Calculations on YBiIn₂O₆ (yttrium bismuth indium oxide) (space group P3̄m1) ((0001) plane strained biaxially by +4.5%) with SevenNet-l3i5 (machine-learned potential) yield a volume of 15.6 Å³ per atom. With MACE-MPA-0 (machine-learned potential), we obtain for ordered Hf₀.₂₅Zr₀.₇₅N (space group P3̄m1) a volume of 12.1 Å³ per atom. With PBEsol, we obtain for intermetallic RuCu₃ (space group P4/mmm) a volume of 12.0 Å³ per atom. Calculations on BaBrI (space group F-43m) with MACE-MPA-0+D3(BJ) (machine-learned potential) yield a volume of 42.3 Å³ per atom. Calculations on intermetallic TiCd (space group Pm3̄m) with PBEsol yield a volume of 18.0 Å³ per atom. Experiment gives TiCd (P4/nmm) a volume of 18.88 Å³/atom (diffraction). With PET-OMat-S (machine-learned potential), we obtain for In₃As₂Sb (space group P3m1) a volume of 31.9 Å³ per atom. Calculations on RuTaO₄ (ruthenium tantalum oxide) (space group Cmmm) (at 15 GPa) with PET-OMat-S (machine-learned potential) yield a volume of 10.8 Å³ per atom. With PET-OMat-S+D3(BJ) (machine-learned potential), we obtain for Sr₂CeSnO₆ (strontium cerium tin oxide) (space group P4/mmm) (at 9 GPa) a volume of 14.4 Å³ per atom. With SevenNet-l3i5 (machine-learned potential), we obtain for InGa₂AlO₆ (indium gallium aluminum oxide) (space group Cm) ((001) plane strained biaxially by -0.8%) a volume of 11.5 Å³ per atom. With r2SCAN, we obtain for CSi₃ (space group P4̄m2) a volume of 14.7 Å³ per atom. With PBE+D3, we obtain for Ba₃N (barium nitride) (space group P6₃/mcm) (uniaxial strain ε = -0.5% along [0001]) a volume of 44.6 Å³ per atom. With PBE, we obtain for rocksalt yttrium monobismuthide (space group Fm3̄m) a volume of 31.7 Å³ per atom. Calculations on B1 scandium mononitride ((001) plane strained biaxially by +3%) with PBEsol yield a volume of 11.7 Å³ per atom. When unstrained ScN (Fm-3m) is measured, the volume is 11.46 Å³/atom (diffraction). With PBEsol, we obtain for gallium(III) nitride (GaN) a volume of 11.4 Å³ per atom. Measurements on it find a volume of 11.52 Å³/atom (diffraction). With LDA, we obtain for Li₂Cl₃ (lithium chloride) (space group R3̄c) a volume of 17.1 Å³ per atom. With MACE-MPA-0 (machine-learned potential), we obtain for intermetallic FeIr₆Pd (space group P4/mmm) a volume of 14.3 Å³ per atom.